Computed values

DFT-PBEsol predicts that Ag2AuTe2 (C2/m, #12) has a volume per atom of 23.3 Å³/atom. SevenNet-0 (machine-learned potential) predicts that Al3AuCu2 (P4/mmm, #123) has a volume per atom of 14.5 Å³/atom. MS-PBEl predicts that A15 AuV3 (Pm-3n, #223) (-0.75% equibiaxial strain in (111)) has a volume per atom of 14.1 Å³/atom. In the lab, unstrained AuV3 (Pm-3m) shows a volume of 15.57 Å³/atom (diffraction). DFT (r2SCAN) predicts that PdNi2CuIn6 (Pm) has a volume per atom of 18.6 Å³/atom. MACE-MPA-0 (machine-learned potential) predicts that CrS (P63/mmc) (remark: not the ground state) has a volume per atom of 14.3 Å³/atom. Experiment gives it a volume of 14.81 Å³/atom (diffraction). vdW-DF-cx predicts that PtZn (Pmmn, #59) has a volume per atom of 14.3 Å³/atom. Measurements on PtZn (P4/mmm) find a volume of 14.40 Å³/atom (diffraction). HISS gives AlPt3Rh2 (Cmmm, #65) a volume per atom of 14.2 Å³/atom. DFT (r2SCAN) predicts that Hg2MgTe6Zn3 (Pmm2, #25) (under 3 GPa pressure) has a volume per atom of 29.8 Å³/atom. PET-OMat-S (machine-learned potential) gives AuCuV10 (C2/m, #12) a volume per atom of 13.7 Å³/atom. DFT (r2SCAN) gives W2Ru7Ir (P3m1) a volume per atom of 14.1 Å³/atom. DFT-PBEsol gives V6NiP (Pm-3) a volume per atom of 12.2 Å³/atom. SevenNet-0 (machine-learned potential) predicts that Li4OS5Si2 (Cm, #8) has a volume per atom of 18.2 Å³/atom.